First-principles data

According to r²SCAN, normal spinel Mg₂SnO₄ (remark: without LO-TO splitting) has a top zone-centre optical mode of 728 cm⁻¹.
At the HSE06 level, Cd₂SnGeN₄ in I-4, tetragonal (fixed Zn₂SnGeN₄ cell) (remark: without LO-TO splitting) shows a top zone-centre optical mode of 888 cm⁻¹.
According to SevenNet-l3i5 (machine-learned potential), RuO2 in P42/mnm (+3% biaxial strain in the (110) plane) (remark: without LO-TO splitting) has a top zone-centre optical mode of 580 cm⁻¹. As measured, unstrained RuO2 (rutile, P42/mnm) has a highest zone-centre phonon of 716 cm⁻¹ (single crystal, B2g, highest of Raman-active modes only, Raman scattering).
At the PBEsol level, Zn5S3Te2 in I-4m2 (remark: without LO-TO splitting) shows a top zone-centre optical mode of 300 cm⁻¹.
According to r²SCAN, Mg₆Ga₂N in Fm-3m, cubic (remark: without LO-TO splitting) has a top zone-centre optical mode of 505 cm⁻¹.
According to PET-OMAD-S (machine-learned potential), CsKS in R-3m (remark: without LO-TO splitting) has a top zone-centre optical mode of 177 cm⁻¹.
According to HSE06, Y₂Sc₂AlN₅ in R3m, rhombohedral (under uniaxial strain of -2% in the [1-100] direction) (remark: without LO-TO splitting) has a top zone-centre optical mode of 697 cm⁻¹.
According to GFN1-xTB (tight binding), GaAl₃As₃Bi in Pmm2, orthorhombic (remark: without LO-TO splitting) has a top zone-centre optical mode of 325 cm⁻¹.
According to r²SCAN, SiGe₄C in I-4m2, tetragonal (at 3 GPa) (remark: without LO-TO splitting) has a top zone-centre optical mode of 559 cm⁻¹.
According to r²SCAN+D3(BJ), cinnabar (HgS) (under biaxial strain of +3% in the (0001) plane) (remark: without LO-TO splitting) has a top zone-centre optical mode of 343 cm⁻¹. Measurements on unstrained HgS (cinnabar, P3121) find a highest zone-centre phonon of 347.6 cm⁻¹ (powder, Raman spectroscopy).
According to SevenNet-0+D3(BJ) (machine-learned potential), CaGa₂O₄ in P2₁, monoclinic (remark: without LO-TO splitting) has a top zone-centre optical mode of 740 cm⁻¹.
According to PBEsol, CdHf₃N₄ in Pm-3m, cubic (remark: without LO-TO splitting) has a top zone-centre optical mode of 560 cm⁻¹.